DFT results

wurtzite GaP, (11-20) face, 9.6 Å thick film
functional: HSE06@PBE
computed smallest valence-to-conduction band gap at the same k-point: 2.589 eV
measured: GaP (P63mc): band gap = 2.19 eV (nanostructure, film, 10 K, photoluminescence excitation)

monoclinic Sn2PtS3Se3 in Cm, No. 8, 2D sheet, N = 2 layers
functional: DFT (r2SCAN)
harmonic mean of the directional hole effective masses: 0.412 m_0

monoclinic ScAl5N6 in Cm, No. 8, substitutional Si impurity at the N site (Si(N)) (site 5 of 6), 1/18 substitution
functional: DFT (PBEsol)
remark: doubtful
energy of substitution: 6.78 eV

A15 Mo3Si in Pm-3n, neutral Mo-on-Si antisite, 32-atom cell
functional: DFT (LDA)
DOS within ~0.4 eV of E_F: 0.582 states/eV per atom

rhombohedral InGaCdO4 in R3m, No. 160
functional: MACE-MPA-0+D3(BJ) (machine-learned potential)
V/N: 13.1 Å³ per atom

orthorhombic BiPO4 in Cmcm, No. 63, (001) face, 14.4 Å thick film
functional: DFT (r2SCAN)
average nearest-neighbor distance: 1.669 Å
z_max − z_min of the slab's atomic positions: 13.12 Å
shortest nearest-neighbor distance: 1.527 Å

hexagonal Nb2GaC in P63/mmc, No. 194, (10-10) face, 8.0 Å thick film
functional: DFT (LDA)
average nearest-neighbor distance: 2.258 Å
z_max − z_min of the slab's atomic positions: 6.807 Å
shortest nearest-neighbor distance: 2.097 Å

tetragonal Ti3Nb in I4/mmm, No. 139, (100) face, 5.9 Å thick film
functional: PET-OMAD-S (machine-learned potential)
specific surface energy: 1.77 J m-2

monoclinic BaCd2P2 in C2/m, No. 12
functional: DFT (r2SCAN)
computed electronic band gap: 1.12 eV
measured: BaCd2P2 (P-3m1): band gap = 1.46 eV (powder, photoluminescence)

rhombohedral InGaO3 in R-3, No. 148, (0001) face, 9.4 Å thick film
functional: PBE+D3(BJ)
remark: doubtful: it includes the strain energy of another functional's geometry
specific surface energy: 1.41 J m-2

rhombohedral WSTe in R3m, No. 160
functional: DFT (r2SCAN)
computed smallest valence-to-conduction band gap at the same k-point: 1.593 eV

orthorhombic WMoSe4 in Pmma, No. 51, 2D sheet, N = 2 layers
functional: DFT (LDA)
VBM depth below vacuum: 5.26 eV